HSE06@PBE run on indium monotelluride (InTe) [C2/m] (remark: doubtful: the step to a band edge, which was taken from another method's bands, may not hold here) finished: calculated Eg = 0.46 eV; vs experiment: InTe (tetragonal TlSe-type, I4/mcm): band gap = 0.4 eV (77 K, scanning tunnelling spectroscopy)
GGA-PBE run on Al2NP [P3m1], pressure: 15 GPa (remark: without LO-TO splitting) finished: maximum zone-center phonon frequency (no LO-TO splitting) = 779 cm-1
GW (G₀W₀@PBE) run on CsO3Cl [R3m] (remark: doubtful: the step to a band edge, which was taken from another method's bands, may not hold here) finished: calculated Eg = 8.66 eV
LDA run on antimony (Sb) [P63/mmc] finished: shear modulus (VRH average) = 20.51 GPa, VRH Young's modulus = 55.15 GPa, ΔE relative to R-3m = 157.0 meV per atom, ν_VRH = 0.344, polycrystalline longitudinal sound velocity = 3.522 km s⁻¹, polycrystalline shear wave velocity = 1.716 km s⁻¹; vs experiment: Sb (R-3m): Young's modulus = 79 GPa, transverse speed of sound = 1.73 km/s (293 K); Sb (rhombohedral, R-3m): Poisson's ratio = 0.33 (polycrystal, derived from measured elastic moduli), longitudinal speed of sound = 3140 m/s (293 K); Sb (trigonal, R-3m): shear modulus = 20 GPa